Computed values

In the lab, Zr3N4 (I-43d) shows a volume of 10.94 Å³/atom (diffraction). Calculations on Zr$_3$N$_4$ (trizirconium tetranitride) (Pnma) with r2SCAN yield a volume of 12 Å³ per atom.

With DD-r2SCANH with spin-orbit coupling, we obtain for As$_6$S$_5$ (P1) a calculated band gap of 2.6 eV.

In the lab, K2S (C1 (antifluorite), Fm-3m) shows a density of 1.805 g/cm³. In the lab, K2S (Fm-3m) shows a cohesive energy of 199.9 kcal/mol (experimental atomization energy per formula unit). With r2SCAN+rVV10, we obtain for K$_2$S (dipotassium monosulfide) (P$\bar{6}$) a density of 1.98 g/cm³, an energy above competing phases of 47 meV/atom and a cohesive energy of 2.86 eV/atom.

With r2SCAN+rVV10, we obtain for Rb$_4$Sc$_3$O$_6$ (P$\bar{6}$2m) a net magnetic moment of 0.0 μB per atom.

With r2SCAN, we obtain for NaHf$_5$Ti$_2$Si$_7$Te$_7$ (Cc) an elongation of the equilibrium shape of 1.03, a flatness of the equilibrium shape of 7.99, a share of the equilibrium shape on its main form of face of 78 %, a mean surface energy of the equilibrium shape of 0.28 J/m² and a sphericity of the equilibrium shape of 0.50.

With r2SCAN+U, we obtain for MnV$_2$O$_7$ (C2/c) a shear modulus of 82 GPa and a Young's modulus of 202 GPa.

Calculations on Co$_5$Ni$_4$Al$_{11}$ (R$\bar{3}$m) with r2SCAN yield a net magnetic moment of 0.0 μB per atom.

With r2SCAN+rVV10, we obtain for the (010) surface of SrSnSe2 (P21/c) a surface energy of 0.4 J/m².

Experimentally, Cu3As (P-3c1) has a volume of 13.48 Å³/atom (diffraction). With r2SCAN+rVV10, we obtain for Cu$_3$As (copper(I) arsenide) (P6$_3$/mmc) a volume of 13 Å³ per atom.

Calculations on the (101) surface of Lu6Y6Ni2CuGa3Ge6 (Pm) with RPBE (remark: on the second side of (101), next to Ga and Lu) yield an energy of N2's fragments side by side in RPBE of -3.55 eV.

Calculations on LiNbW$_3$S$_8$ (P6$_3$/mmc) with r2SCAN yield a bulk modulus of 54 GPa.

Calculations on Ni$_4$ZnGa$_3$ (Im$\bar{3}$m) with r2SCAN yield a shear modulus of 49 GPa and a Young's modulus of 134 GPa.

Calculations on MgAl$_2$ZrN$_4$ (R$\bar{3}$m) with r2SCAN yield a volume of 11 Å³ per atom.

Calculations on K2ReO3 (Immm) with PBEsol yield a bulk modulus of 51 GPa.

With r2SCAN, we obtain for Gd$_2$UO$_6$ (P$\bar{3}$m1) a largest atomic moment of 6.86 μB, a magnetisation of 0.00 T and a lead of parallel spins over the best other order of -3 meV per magnetic atom.

With r2SCAN, we obtain for the (001) LiBaPd surface (Pnma) a work function of 2.1 eV.

With G₀W₀@r2SCAN, we obtain for ordered Mg$_{0.5}$Zn$_{0.5}$O (P2/m) a calculated excess of the least direct gap over the band gap by G0W0, before the exciton of 0.00 eV.

Calculations on MgWN2 (P-6m2) (no spin) with r2SCAN yield a formation energy of -1.0 eV per atom.

With r2SCAN+rVV10, we obtain for Rb$_2$MgCl$_4$ (I4/mmm) a formation energy of -2.3 eV per atom.

With r2SCAN, we obtain for interstitial He in CuV2O5 (P1) a binding energy of one added He atom of -0.47 eV, a volume that one added He atom takes up of 2.1 Å³ and a change of the cell's net moment with one He atom added of 0.00 μB.

Calculations on the (021) Ta$_2$NbCo$_3$Si$_3$ surface (Imm2) (non-spin-polarized) with r2SCAN (remark: may be polar) yield a surface energy of 2.9 J/m².

With r2SCAN+D4, we obtain for 1T-hafnium(IV) selenide (P$\bar{3}$m1) a volume of 26 Å³ per atom.

With r2SCAN, we obtain for Ba26YO26N (P-3m1) a bulk modulus of 73 GPa.

Calculations on Rb$_3$Y$_3$Se$_4$S$_2$ (Cmcm) with HSE06 yield a calculated band gap of 3.0 eV.

With r2SCAN+U, we obtain for GaTi$_{14}$NbO$_{32}$ (I$\bar{4}$m2) (non-spin-polarized) a formation energy of -3.2 eV per atom.

With r2SCAN, we obtain for Mn6In2C3 (P42/m) a mean surface energy of the equilibrium shape of 1.22 J/m², a share of the equilibrium shape on its main form of face of 44 %, a flatness of the equilibrium shape of 1, an elongation of the equilibrium shape of 1.31, a sphericity of the equilibrium shape of 0.91 and a formation energy of a 5 nm particle of 0.100 eV per atom.

Calculations on Na$_{22}$Sb$_7$S$_{31}$ (P1) with r2SCAN (remark: the magnetic order is undecided) yield a largest atomic moment of 0.20 μB, a magnetisation of 0.01 T and a lead of parallel spins over the best other order of 0.0 meV per magnetic atom.

With r2SCAN, we obtain for EuTl$_3$ (P6$_3$/mmc) a formation energy of -0.3 eV per atom.

Calculations on the (11-1) surface of Li3CuGaAl3Ge8N16 (P1) with r2SCAN (remark: may be polar) yield a surface energy of 1.9 J/m².

Calculations on Ti$_5$Fe$_2$Ru$_8$Sn$_2$Si$_3$ (R$\bar{3}$m) with r2SCAN+rVV10 yield a formation energy of -0.7 eV per atom.

With r2SCAN+D3, we obtain for GdAs$_{23}$Te$_{12}$Se$_{24}$ (Cm) a bulk modulus of 27 GPa.

Calculations on Mn2Fe2BAs2 (I4/m) with r2SCAN yield a density of 7.19 g/cm³, an energy above competing phases of 138 meV/atom and a states at Fermi level of 0.35 per eV per atom.